## AlMn₄GeC₂ (No. 187)
r²SCAN+rVV10 results
shear modulus of elasticity: 81 GPa
modulus of elasticity: 211 GPa

## TaCoSi (Pnma)
r²SCAN+rVV10 results
shear modulus of elasticity: 154 GPa
modulus of elasticity: 385 GPa

## (NH₃OH)₂C₄O₄N₁₀·H₂O (No. 4)
r²SCAN+rVV10 results
shear modulus of elasticity: 10 GPa
modulus of elasticity: 27 GPa

## InS₂ (No. 12)
r²SCAN+rVV10 results
shear modulus of elasticity: 16 GPa
modulus of elasticity: 43 GPa

## ZnRhTi (No. 164)
r²SCAN results
shear modulus of elasticity: 65 GPa
modulus of elasticity: 173 GPa

## SnGaY₂ (No. 11)
r²SCAN+rVV10 results
shear modulus of elasticity: 50 GPa
modulus of elasticity: 123 GPa

## Ni₆CaSi₄ (No. 187)
r²SCAN results
shear modulus of elasticity: 72 GPa
modulus of elasticity: 190 GPa

## black dioptase (copper metasilicate) (No. 148)
r²SCAN+U+rVV10 results
shear modulus of elasticity: 34 GPa
modulus of elasticity: 91 GPa

## Ti₂LaN₂ (No. 71)
r²SCAN results
shear modulus of elasticity: 92 GPa
modulus of elasticity: 226 GPa

## Mn4Fe2Ga3 (P-3m1)
r²SCAN results
shear modulus of elasticity: 44 GPa
modulus of elasticity: 115 GPa

## VGa₃₅N₃₆ (No. 156)
r²SCAN results
shear modulus of elasticity: 111 GPa
modulus of elasticity: 281 GPa

## fluorite-type copper dialuminide
r²SCAN results
shear modulus of elasticity: 64 GPa
modulus of elasticity: 160 GPa
experimental value: CuAl2 (I4/mcm): shear modulus = 41.4 GPa (4.2 K, ultrasonic pulse-echo); CuAl2 (theta phase, I4/mcm): Young's modulus = 109.9 GPa (4.2 K, pulse-echo-overlap ultrasound)

## Co₄MgSc₅ (No. 123)
r²SCAN results
shear modulus of elasticity: 53 GPa
modulus of elasticity: 130 GPa

## In₄Mg₇La₃ (No. 71)
r²SCAN results
shear modulus of elasticity: 27 GPa
modulus of elasticity: 67 GPa

## Ni₇ZnGe₁₂O₃₂ (No. 8)
r²SCAN+U results
shear modulus of elasticity: 78 GPa
modulus of elasticity: 202 GPa

## EuMoO4 (I41/a)
r²SCAN+U+rVV10 results
shear modulus of elasticity: 39 GPa
modulus of elasticity: 100 GPa

## NiSc₂Si (No. 11)
r²SCAN results
shear modulus of elasticity: 56 GPa
modulus of elasticity: 142 GPa

## B1 zirconium mononitride
GGA-PBEsol results
shear modulus of elasticity: 161 GPa
modulus of elasticity: 404 GPa
experimental value: shear modulus = 159 GPa (NaCl type), Young's modulus = 510 GPa (fcc)

## Hg7PtIn32Se24 (P1)
r²SCAN+rVV10 results
shear modulus of elasticity: 9 GPa
modulus of elasticity: 24 GPa

## AgIr₃La₆ (No. 8)
r²SCAN results
shear modulus of elasticity: 14 GPa
modulus of elasticity: 36 GPa

## Co₂YB₂ (No. 139)
r²SCAN results
shear modulus of elasticity: 114 GPa
modulus of elasticity: 275 GPa

## Zn₂ScGe₂ (No. 63)
r²SCAN results
shear modulus of elasticity: 59 GPa
modulus of elasticity: 146 GPa

## SnZnAg₂Te₂S₂ (No. 42)
r²SCAN+rVV10 results
shear modulus of elasticity: 15 GPa
modulus of elasticity: 40 GPa

## lithium tetrabromopalladate(II) (No. 64)
r²SCAN+rVV10 results
shear modulus of elasticity: 15 GPa
modulus of elasticity: 38 GPa

## cobalt arsenide (No. 194)
r²SCAN results
shear modulus of elasticity: 85 GPa
modulus of elasticity: 214 GPa

## TiZr₈Y₇N₁₆ (No. 2)
r²SCAN results
shear modulus of elasticity: 155 GPa
modulus of elasticity: 374 GPa

## Sr3Cu3Zn (Imm2)
r²SCAN results
shear modulus of elasticity: 17 GPa
modulus of elasticity: 43 GPa

## ZnIr₄Sc₃ (No. 123)
r²SCAN results
shear modulus of elasticity: 90 GPa
modulus of elasticity: 234 GPa

## CdZr₂N (No. 194)
r²SCAN results
shear modulus of elasticity: 77 GPa
modulus of elasticity: 193 GPa

## caesium ruthenate (No. 62)
r²SCAN+rVV10 results
shear modulus of elasticity: 12 GPa
modulus of elasticity: 32 GPa

## Cd3Nb(H2PO3)8·4H2O (P1)
r²SCAN+rVV10 results
shear modulus of elasticity: 17 GPa
modulus of elasticity: 44 GPa

## In₃ScS₆ (No. 141)
r²SCAN+rVV10 results
shear modulus of elasticity: 23 GPa
modulus of elasticity: 61 GPa